PBE gives elpasolite K2NaAlF6 ((111)-plane biaxial strain: +1.5%) a lowest optical phonon at the zone centre (negative if imaginary) of 34.08 cm⁻¹, a mean electronic relative permittivity of 1.955, a long-wavelength refractive index (mean over directions) of 1.398 and a birefringence (extraordinary less ordinary index) of 0.000. In experiments on unstrained K2NaAlF6 (Fm-3m), the refractive index is 1.376 (at 589 nm). PBEsol predicts that rock-salt SiC [Fm-3m] has a formation energy of 0.38 eV per atom. Measurements on SiC (phase not stated) find a formation enthalpy of -65.3 kJ/mol (298 K, marked uncertain). revPBE+U predicts that Fe1 O6 Ru1 Sr2 [P4/mmm] (uniaxial strain ∥ [110]: +0.75%) (remark: doubtful: the cell isn't fully relaxed) has a density of states within about 0.2 eV of the Fermi level of 0.620 states/eV per atom, a spin polarisation near the Fermi level of 8.16 %, a largest spin moment on one atom of 4.253 μB, an energy relative to the unstrained cell of 14.70 meV/atom and a uniaxial stress, positive in tension of 1.800 GPa. HSE06 predicts that spinel Si3N4 (at 20 GPa) has a calculated band gap of 4.95 eV. In the lab, Si3N4 (c (cubic), Fd-3m) at ambient pressure shows a band gap of 4.8 eV. PBE gives L10 FeNi (remark: without LO-TO splitting) a highest zone-center phonon of 286 cm⁻¹. PBE gives Ag1 Co1 Cu6 [P4/mmm] ((001)-plane biaxial strain: -3%) a lattice constant a of 3.593 Å, a lattice constant c of 7.615 Å, a density of 9.255 g/cm³, a mean distance to the nearest neighbour of 2.541 Å, a shortest distance from Ag to its first shell of neighbours of 2.541 Å and a longest distance from Ag to its first shell of neighbours of 2.696 Å. HSE03 predicts that CoMgAl4O8 [F-43m] has a calculated band gap of 4.76 eV. PBE+D3(BJ) predicts that Ag1 Br1 Hg1 I1 [P3m1] (at 6 GPa) (remark: doubtful) has a lattice constant a of 3.821 Å, a lattice constant c of 23.57 Å and a longest distance from Hg to its first shell of neighbours of 3.594 Å. r2SCAN+rVV10 gives 15R-ZnS (initial symmetry R3m, configuration 2) (remark: doubtful: it includes the strain energy of another functional's geometry) an energy relative to the R3m (form 1) structure of -0.36 meV/atom. HSE06+D3(BJ) predicts that Al3 As3 Ga1 Sb1 [Ima2] has a calculated band gap of 1.30 eV. PBE+U gives rutile NiF2 a volume of 11.4 Å³ per atom. When NiF2 (P42/mnm) is measured, the volume is 11.11 Å³/atom (diffraction). PBEsol predicts that In4 Li5 [P-3m1] (uniaxial strain ∥ [11-20]: +2.4%) has a volume of 19.0 Å³ per atom.